Simulation summary

r²SCAN+SOC run on CuAg3 [I4/mmm, #139] finished: calculated energy band gap = 0.00 eV
MACE-MPA-0 (machine-learned potential) run on Ga6N2P3As [P3m1, #156], +3% (0001) biaxial strain finished: lowest zone-center optical phonon frequency (negative if imaginary) = 41.25 cm^-1
PBEsol+U run on AuInGeO4 [I-4], on the lattice of AgInGeO4 finished: electronic DOS in a window of about ±0.2 eV centered on the Fermi energy = 0.431 states/eV per atom
r²SCAN run on InMgRbF4 [I4mm, #107] (remark: without LO-TO splitting) finished: highest optical phonon frequency at Γ = 472 cm^-1
r²SCAN run on AlInAsP [P2221, #17] finished: mean atomic volume = 24.2 A^3/atom
PET-OMat-S (machine-learned potential) run on Sc3N2 [P-3m1, #164] finished: lowest zone-center optical phonon frequency (negative if imaginary) = 142.3 cm^-1
PET-OMAD-S (machine-learned potential) run on AlMg2AgSe4 [I-42m, #121] (remark: without LO-TO splitting) finished: highest optical phonon frequency at Γ = 344 cm^-1
PBEsol run on Ti2SbS [R3m, #160] finished: elastic tensor component C13 = 94.50 GPa, elastic tensor component C33 = 209.5 GPa, elastic tensor component C44 = 94.49 GPa, polarization-averaged intraband plasma energy = 4.124 eV, ħω_p,ab = 4.124 eV, c-axis Drude plasma frequency = 4.125 eV
OFR2 run on Sn2Mo [I4/mcm, #140] finished: mean atomic volume = 20.4 A^3/atom
r²SCAN run on AlAgIrNb [F-43m, #216] finished: lowest zone-center optical phonon frequency (negative if imaginary) = 97.26 cm^-1
LDA run on scheelite-type MoCaO4 [I41/a, #88], +1% (001) biaxial strain finished: calculated energy band gap = 3.14 eV; vs measured: unstrained MoCaO4 (I41/a): band gap = 3.87 eV (powder, optical band gap)
LDA run on Cu2ZnSiS2Se2 [Fmm2] finished: directional harmonic mean hole mass ⟨1/mh*⟩⁻¹ = 0.327 m_e, polycrystalline shear modulus in the Voigt-Reuss-Hill approximation = 36.20 GPa, polycrystalline Young's modulus (Hill) = 95.59 GPa, polycrystalline Poisson's ratio ν (Hill average) = 0.320, longitudinal acoustic velocity (polycrystalline average) = 5.275 km s⁻¹
PBEsol run on IrSi2 [Fm-3m] finished: mean atomic volume = 15.2 A^3/atom
MS1 run on GaIr2Ti [I4/mmm, #139] finished: formation energy = -0.85 eV per atom
PBEsol run on BaPdO3 [R-3] finished: formation energy = -1.40 eV per atom
PBEsol run on HfO2 [Pca21], -1.5% uniaxial strain along [001] finished: calculated lowest direct band-gap energy E_dir = 4.593 eV; vs measured: unstrained HfO2 (phase not stated): smallest direct gap = 5.9 eV
PBEsol run on TiBe5 [P6/mmm, #191] finished: electronic DOS in a window of about ±0.2 eV centered on the Fermi energy = 0.322 states/eV per atom, polycrystalline shear modulus in the Voigt-Reuss-Hill approximation = 137.2 GPa, polycrystalline Young's modulus (Hill) = 304.6 GPa, elastic tensor component C11 = 289.3 GPa, elastic tensor component C12 = 64.14 GPa, elastic tensor component C13 = 40.14 GPa
PBEsol run on TaV3C2N2 [P3m1] (remark: without LO-TO splitting) finished: highest optical phonon frequency at Γ = 692 cm^-1
HISS run on Ga2ScLa [P4/mmm, #123] finished: calculated energy band gap = 0.00 eV
PBEsol run on Al2Pt2La [I4/mmm, #139] finished: bulk modulus B = 126 GPa
r²SCAN run on B2Al2PSb2As [C2, #5] finished: mean atomic volume = 19.9 A^3/atom
rVV10 run on Bi2PbO4 [R-3m, #166] finished: elastic tensor component C13 = 36.83 GPa, elastic tensor component C33 = 76.26 GPa, elastic tensor component C44 = 15.29 GPa, polycrystalline Poisson's ratio ν (Hill average) = 0.396
r²SCAN run on L21 AlCu2Ti, +1.6% (001) biaxial strain finished: electronic DOS in a window of about ±0.2 eV centered on the Fermi energy = 0.405 states/eV per atom, mean magnitude of the group velocity on the Fermi surface = 5.182 10⁵ m/s, strain energy = 2.604 meV per atom, average in-plane stress (tensile positive) = 2.350 GPa
PBEsol run on 2H-SiC [P63mc, #186] (remark: without LO-TO splitting) finished: highest optical phonon frequency at Γ = 828 cm^-1; vs measured: SiC (3-layer polytype, F-43m): highest zone-centre phonon = 795 cm⁻¹ (Raman)